Computed values

Crystal, Symmetry, Case, lab value, Functional, Result
Cd4Hg2Se2TeS3, #5, -, -, r2SCAN+D3(BJ), formation energy -0.56 eV per atom
Cd4ZnS3Te2, #160, -, -, SevenNet-0+D3(BJ) (machine-learned potential), volume 27.4 Å³ per atom
MgCu2In, #123, -, -, PET-OMat-S (machine-learned potential), formation energy -0.04 eV per atom
SrAu2CuSn, #119, -, -, HSE06 hybrid DFT, bulk modulus 70 GPa
MgAg2GeSe4, #82, -, -, r2SCAN meta-GGA, hole mass (harmonic mean over directions) 0.379 m_e
Ga2AlP3, #119, -, -, DD-r2SCANH, calculated smallest direct gap 2.590 eV
Sc4GaAlN6, #38, cell parameters taken from Sc4InAlN6, -, r2SCAN meta-GGA, calculated band gap 1.05 eV
BaPtSeO6, #149, cell parameters taken from BaPtTeO6, -, r2SCAN meta-GGA, mean distance to the nearest neighbour 1.972 Å; mean distance from the Se site to its 6 nearest neighbours 1.852 Å
CaSi2, P4332, -, CaSi2 (P-3m1): volume = 22.25 Å³/atom (diffraction), HSE06 hybrid DFT, volume 21.5 Å³ per atom
Cd3Be3S2Se4, #156, -, -, AM05, mean electron effective mass 0.17 electron masses
ScAg4Al, #216, -, -, SevenNet-0 (machine-learned potential), shear modulus (Hill average) 22.10 GPa; Young's modulus (Hill average) 61.79 GPa; elastic constant C11 116.0 GPa; elastic constant C12 93.21 GPa; elastic constant C44 34.35 GPa; Poisson's ratio (Hill average) 0.398
Rb4HCl2Br, P2/m, -1% uniaxial strain along [100], -, HSE06 hybrid DFT, volume 36.6 Å³ per atom
Cd6BeS7, #160, -, -, DFT (PBEsol), elastic Debye temperature 221.3 K
CsSnSb, #156, -, -, PBEsol on HSE06 bands + SOC, electron mobility at 300 K (mean over directions) 1025 cm²/(V s); electron mobility at 300 K (in the basal plane) 1115 cm²/(V s); electron mobility at 300 K (along c) 843.4 cm²/(V s)
InGa4P2As3, R3m, at 2 GPa, -, HSE06 hybrid DFT, lattice constant a 3.983 Å; lattice constant c 48.87 Å; density 5.048 g/cm³; mean distance to the nearest neighbour 2.403 Å; shortest distance from P to its first shell of neighbours 2.341 Å; longest distance from P to its first shell of neighbours 2.484 Å
aluminum vanadate (AlVO4), #216, "biaxial ε_∥ = -2%, (001) plane", -, BLYP+U, "energy relative to the unstrained cell 4.037 meV/atom; mean in-plane stress, positive in tension -1.486 GPa"